Task: estimate the PET-OMat-S (machine-learned potential) result for FeNi<sub>2</sub> in Cmmm, orthorhombic.
Answer: volume 11.1 Å³/atom

Task: estimate the PET-OMat-S (machine-learned potential) result for Cr<sub>2</sub>N<sub>4</sub>TaTi in P2/m, monoclinic (under 2.5 GPa pressure).
Answer: volume 9.3 Å³/atom

Q: What does SevenNet-l3i5 (machine-learned potential) give for Co<sub>2</sub>PdPt in P4mm, tetragonal (under biaxial strain of -3.6% in the (110) plane)?
A: The volume is 13.2 Å³/atom.

Q: What does PET-OMat-S (machine-learned potential) give for ordered Ge<sub>0.5</sub>Si<sub>0.5</sub>S<sub>2</sub> in I-4, tetragonal (+1.5% [001] uniaxial strain)?
A: The volume is 24.5 Å³/atom.

Q: What does PBEsol give for ordered Sn<sub>0.5</sub>Ge<sub>0.5</sub>Te in C2/m, monoclinic (R-3m ordering)?
A: The volume is 28.4 Å³/atom.

Experiment gives unstrained AlLaO3 (R-3c) a volume of 10.85 Å³/atom (diffraction).
Q: What does PET-OMat-S+D3(BJ) (machine-learned potential) give for rhombohedral perovskite AlLaO<sub>3</sub> (under biaxial strain of +2% in the (0001) plane)?
A: The volume is 11.2 Å³/atom.

Experimentally, unstrained MoIr (Pmma) has a volume of 14.64 Å³/atom (diffraction).
Task: estimate the r2SCAN result for MoIr in R-3m (+4.5% biaxial strain in the (0001) plane).
Answer: volume 15.8 Å³/atom

Task: estimate the optB86b-vdW result for GeHf<sub>2</sub>O<sub>8</sub>Si in Cmm2, orthorhombic.
Answer: volume 10.6 Å³/atom

Task: estimate the PBE result for Ge<sub>2</sub>Lu<sub>2</sub>O<sub>5</sub> in P-3m1, trigonal (under 4.5 GPa pressure) (remark: doubtful).
Answer: volume 13.6 Å³/atom

Task: estimate the PET-MAD-S 1.6 (machine-learned potential) result for Ni3C in Pnma.
Answer: volume 9.1 Å³/atom

Q: What does rSCAN give for LuO<sub>8</sub>ScTa<sub>2</sub> in P2, monoclinic?
A: The volume is 12.1 Å³/atom.

Q: What does WC give for BaCaCu<sub>2</sub>O<sub>4</sub> in Amm2, orthorhombic (under 2 GPa pressure)?
A: The volume is 14.1 Å³/atom.

Q: What does LDA give for NbO<sub>6</sub>RuSr<sub>2</sub> in I4/m, tetragonal (remark: doubtful)?
A: The volume is 12.1 Å³/atom.

Q: What does PBE+D3(BJ) give for GaIn<sub>3</sub>SSe<sub>3</sub> in P3m1, trigonal (under biaxial strain of +3% in the (0001) plane)?
A: The volume is 28.2 Å³/atom.

Q: What does PET-OMat-S (machine-learned potential) give for Cu<sub>3</sub>O<sub>4</sub> in Fd-3m, cubic?
A: The volume is 10.3 Å³/atom.

Q: What does PBE give for O<sub>2</sub>PbSTi in Amm2, orthorhombic (under 4 GPa pressure)?
A: The volume is 15.6 Å³/atom.

Q: What does r²SCAN+rVV10 give for InAlP2 in P-4m2?
A: The volume is 22.7 Å³/atom.

Task: estimate the PBE result for C<sub>3</sub>Hf<sub>4</sub>N<sub>3</sub>Zr<sub>2</sub> in Cm, monoclinic (under biaxial strain of -1.2% in the (010) plane).
Answer: volume 12.1 Å³/atom

Task: estimate the PET-MAD-S 1.6 (machine-learned potential) result for ordered Hf<sub>0.75</sub>Zr<sub>0.25</sub>O<sub>2</sub> in P-4m2, tetragonal (under biaxial strain of -1% in the (100) plane).
Answer: volume 11.0 Å³/atom

As measured, NbSi2 (P6222) has a volume of 14.60 Å³/atom (diffraction).
Q: What does r2SCAN give for C11b NbSi<sub>2</sub>?
A: The volume is 14.7 Å³/atom.

Task: estimate the RPBE result for InGaPAs in R3m.
Answer: volume 25.9 Å³/atom

Task: estimate the PBE result for BaO<sub>3</sub>PbZn in Imm2, orthorhombic (under 2.5 GPa pressure).
Answer: volume 16.8 Å³/atom

Q: What does r2SCAN give for CoNbSi<sub>2</sub> in Pmmm, orthorhombic?
A: The volume is 13.0 Å³/atom.

Experiment gives F6VZr (Fm-3m) a volume of 16.74 Å³/atom (diffraction).
Q: What does PBEsol give for F<sub>6</sub>VZr in I4/mmm, tetragonal?
A: The volume is 16.5 Å³/atom.